[DFT (r2SCAN)] W2C (space group P-31m), uniaxially strained by +1.6% along [0001]: lattice constant a = 5.206 Å, length of lattice vector c = 4.824 Å, crystallographic density D_x = 16.70 g/cm3, mean nearest-neighbor separation = 2.105 Å, minimum first-shell distance around W = 2.099 Å, d_max from W to its first coordination shell = 2.123 Å [experimental value: unstrained W2C (phase not stated): density = 17.2 g/cm³ (298 K); unstrained W2C (ε-Fe2N type, P-31m): a = 5.184, c = 4.721 Å (powder, quenched from 2370-2670 K, neutron diffraction)]
[DFT (r2SCAN)] Ru2MoTi (space group P4/mmm): lattice constant a = 2.982 Å, length of lattice vector c = 6.548 Å, crystallographic density D_x = 9.869 g/cm3, mean nearest-neighbor separation = 2.636 Å, minimum first-shell distance around Ti = 2.602 Å, d_max from Ti to its first coordination shell = 2.602 Å
[hybrid DFT (HSE06)] PbSnLa4O10 (space group P2/m): lattice constant a = 6.589 Å, b = 3.416 Å, length of lattice vector c = 9.790 Å, crystallographic density D_x = 7.851 g/cm3, mean nearest-neighbor separation = 2.237 Å, conventional unit cell angle β = 91.08 °
[hybrid DFT (HSE06)] Ag2BaSiO3Se (space group Cmm2): lattice constant a = 7.951 Å, b = 9.367 Å, length of lattice vector c = 7.856 Å, crystallographic density D_x = 5.768 g/cm3, mean nearest-neighbor separation = 2.038 Å, minimum first-shell distance around Ba = 2.676 Å
[DFT (r2SCAN)] RhCdCl6 (space group R-3): lattice constant a = 6.122 Å, length of lattice vector c = 16.61 Å, crystallographic density D_x = 3.954 g/cm3, mean nearest-neighbor separation = 2.366 Å
[r2SCAN+D3(BJ)] C2HCl5 (space group Pnma), uniaxially strained by +0.8% along [001]: lattice constant a = 10.36 Å, b = 10.53 Å, length of lattice vector c = 6.238 Å, crystallographic density D_x = 1.974 g/cm3, mean nearest-neighbor separation = 1.573 Å, minimum first-shell distance around Cl = 1.767 Å
[DFT (r2SCAN)] V2MnBaK2O8 (space group P-3m1), biaxial ε_∥ = -1%, (11-20) plane: lattice constant a = 5.663 Å, length of lattice vector c = 7.284 Å, crystallographic density D_x = 4.073 g/cm3, mean nearest-neighbor separation = 1.936 Å, minimum first-shell distance around V = 1.679 Å, d_max from V to its first coordination shell = 1.732 Å [experimental value: unstrained V2MnBaK2O8 (P-3m1): a = 5.734, c = 7.386 Å (293 K, diffraction)]
[DFT (r2SCAN)] SnGeSi4N8 (space group Pm), uniaxially strained by +1% along [100]: lattice constant a = 7.901 Å, b = 3.011 Å, length of lattice vector c = 7.904 Å, crystallographic density D_x = 4.223 g/cm3, mean nearest-neighbor separation = 1.760 Å, minimum first-shell distance around Sn = 1.939 Å
[HSE06+D3] C5H5FIN (space group P21/m): lattice constant a = 6.799 Å, b = 6.319 Å, length of lattice vector c = 8.732 Å, crystallographic density D_x = 2.062 g/cm3, mean nearest-neighbor separation = 1.209 Å, conventional unit cell angle β = 105.0 °
[DFT (r2SCAN)] MoP (space group P6_3/mmc): lattice constant a = 3.230 Å, length of lattice vector c = 6.399 Å, crystallographic density D_x = 7.290 g/cm3, mean nearest-neighbor separation = 2.457 Å, minimum first-shell distance around Mo = 2.457 Å, d_max from Mo to its first coordination shell = 2.457 Å [experimental value: MoP (hexagonal, P-6m2): density = 7.34 g/cm³ (298 K)]
[DFT (PBEsol)] AgNpCsS3 (space group Cmcm), biaxial ε_∥ = +2.4%, (001) plane: lattice constant a = 4.149 Å, b = 15.46 Å, length of lattice vector c = 10.20 Å, crystallographic density D_x = 5.830 g/cm3, mean nearest-neighbor separation = 2.680 Å, minimum first-shell distance around Ag = 2.442 Å [experimental value: AgNpCsS3 (Cmcm): a = 4.077, b = 15.144, c = 10.441 Å (100 K, diffraction, on the paper's own axes)]
[DFT (r2SCAN)] Ag4Au3Sr2 (space group Fmmm), uniaxially strained by +1.5% along [001]: lattice constant a = 5.544 Å, b = 9.660 Å, length of lattice vector c = 14.69 Å, crystallographic density D_x = 10.11 g/cm3, mean nearest-neighbor separation = 2.883 Å, minimum first-shell distance around Sr = 3.268 Å
[hybrid DFT (HSE06)] Ag2MgGeTe4 (space group Fmm2): lattice constant a = 8.953 Å, b = 8.958 Å, length of lattice vector c = 12.79 Å, crystallographic density D_x = 5.329 g/cm3, mean nearest-neighbor separation = 2.682 Å
[hybrid DFT (HSE06)] In3Al4P4As3 (space group R3m): lattice constant a = 4.050 Å, length of lattice vector c = 69.91 Å, crystallographic density D_x = 4.019 g/cm3, mean nearest-neighbor separation = 2.455 Å, minimum first-shell distance around P = 2.374 Å, d_max from P to its first coordination shell = 2.555 Å
[DFT (PBEsol)] Pt4UB (space group P6/mmm): lattice constant a = 5.351 Å, length of lattice vector c = 7.657 Å, crystallographic density D_x = 18.00 g/cm3, mean nearest-neighbor separation = 2.433 Å, minimum first-shell distance around Pt = 2.190 Å, d_max from Pt to its first coordination shell = 3.089 Å
[hybrid DFT (HSE06)] baddeleyite-type TiO2: lattice constant a = 4.796 Å, b = 4.848 Å, length of lattice vector c = 5.025 Å, crystallographic density D_x = 4.611 g/cm3, mean nearest-neighbor separation = 1.895 Å, conventional unit cell angle β = 100.0 ° [experimental value: density = 4.72 g/cm³ (akaogiite)]
[HSE06+D3] C18H10Cl2 (space group P-1): lattice constant a = 3.895 Å, b = 8.582 Å, length of lattice vector c = 19.56 Å, crystallographic density D_x = 1.534 g/cm3, mean nearest-neighbor separation = 1.207 Å, minimum first-shell distance around Cl = 1.717 Å [experimental value: a = 3.861, b = 8.664, c = 19.686 Å (single crystal, 293 K, single-crystal X-ray diffraction, on the paper's own axes)]
[r2SCAN+D3(BJ)] Mo3S2Te4 (space group P3m1), 4.5 GPa: lattice constant a = 3.342 Å, length of lattice vector c = 19.95 Å, crystallographic density D_x = 7.422 g/cm3, mean nearest-neighbor separation = 2.598 Å, minimum first-shell distance around Te = 2.678 Å, d_max from Te to its first coordination shell = 2.679 Å
[DFT (r2SCAN)] PbScIO6 (space group P312): lattice constant a = 5.379 Å, length of lattice vector c = 5.267 Å, crystallographic density D_x = 5.977 g/cm3
[DFT (PBEsol)] Fe2C (space group I4/mcm): lattice constant a = 4.754 Å, length of lattice vector c = 4.470 Å, crystallographic density D_x = 8.135 g/cm3, mean nearest-neighbor separation = 2.075 Å, minimum first-shell distance around C = 2.075 Å, d_max from C to its first coordination shell = 2.235 Å [experimental value: Fe2C (phase not stated): density = 7.185 g/cm³ (X-ray)]
[DFT (r2SCAN)] ZnHg2Sb2 (space group P3m1), biaxial ε_∥ = +1%, (0001) plane: lattice constant a = 4.427 Å, length of lattice vector c = 7.784 Å, crystallographic density D_x = 8.924 g/cm3, mean nearest-neighbor separation = 2.881 Å, minimum first-shell distance around Sb = 2.790 Å, d_max from Sb to its first coordination shell = 3.153 Å
[DFT (r2SCAN)] Ga3InO6 (space group Cm): lattice constant a = 11.51 Å, b = 3.179 Å, length of lattice vector c = 6.758 Å, crystallographic density D_x = 5.953 g/cm3, mean nearest-neighbor separation = 1.881 Å, conventional unit cell angle β = 108.7 °
[DFT (r2SCAN)] delta-AuSn (space group P63/mmc), -1.5% uniaxial strain along [0001]: lattice constant a = 4.380 Å, length of lattice vector c = 5.501 Å, crystallographic density D_x = 11.47 g/cm3, mean nearest-neighbor separation = 2.814 Å, minimum first-shell distance around Au = 2.750 Å, d_max from Au to its first coordination shell = 2.878 Å [experimental value: unstrained AuSn (B8_1, P63/mmc): a = 4.322, c = 5.522 Å; unstrained AuSn (δ, P63/mmc): density = 11700 kg/m³]
[hybrid DFT (HSE06)] Ba2ZnO2Cl2 (space group C2/m) (remark: doubtful: two programs disagree under PBEsol): lattice constant a = 11.68 Å, mean distance d_avg of the 3 nearest atoms from the Ba site = 2.582 Å
[DFT (r2SCAN)] Ni3Cr3Ca2SrP6 (space group F222): lattice constant a = 5.377 Å, b = 11.32 Å, length of lattice vector c = 16.13 Å, crystallographic density D_x = 4.637 g/cm3, mean nearest-neighbor separation = 2.415 Å, minimum first-shell distance around Sr = 3.162 Å
[DFT (r2SCAN)] GaIn4B2P7 (space group Imm2), biaxial ε_∥ = +2%, (010) plane: lattice constant a = 3.890 Å, b = 26.98 Å, length of lattice vector c = 5.564 Å, crystallographic density D_x = 4.365 g/cm3, mean nearest-neighbor separation = 2.275 Å, minimum first-shell distance around B = 1.977 Å
[DFT (r2SCAN)] AlW2V3 (space group P4/mmm): lattice constant a = 3.124 Å, length of lattice vector c = 8.861 Å, crystallographic density D_x = 10.52 g/cm3, mean nearest-neighbor separation = 2.633 Å
[HSE06+D3] C2H10N2OS3W (space group P2_1/c): lattice constant a = 8.885 Å, b = 10.59 Å, length of lattice vector c = 12.86 Å, crystallographic density D_x = 2.704 g/cm3, mean nearest-neighbor separation = 1.308 Å, conventional unit cell angle β = 133.4 ° [experimental value: a = 8.819 Å (single crystal, 293 K, single-crystal diffraction, on the paper's own axes)]
[HSE06+D3] Kr (space group Im-3m), at 2 GPa: lattice constant a = 4.250 Å, crystallographic density D_x = 3.625 g/cm3, mean nearest-neighbor separation = 3.681 Å, minimum first-shell distance around Kr = 3.681 Å, d_max from Kr to its first coordination shell = 3.681 Å, dilatation ΔV/V = -30.90 % [experimental value: Kr (solid, Fm-3m) at ambient pressure: density = 2.801 g/cm³ (115.76 K, solid at melting point)]
[DFT (r2SCAN)] Cr3AgSe8 (space group C2/m), no spin: lattice constant a = 10.54 Å, b = 7.017 Å, length of lattice vector c = 7.674 Å, crystallographic density D_x = 5.240 g/cm3, mean nearest-neighbor separation = 2.265 Å
[DFT (PBEsol)] Ga3Ni12Ir (space group P4/mmm): lattice constant a = 3.555 Å, length of lattice vector c = 14.12 Å, crystallographic density D_x = 10.29 g/cm3, mean nearest-neighbor separation = 2.492 Å
[DFT (r2SCAN)] TaCu (space group Cmcm): lattice constant a = 2.661 Å, b = 10.53 Å, length of lattice vector c = 4.221 Å, crystallographic density D_x = 13.73 g/cm3, mean nearest-neighbor separation = 2.575 Å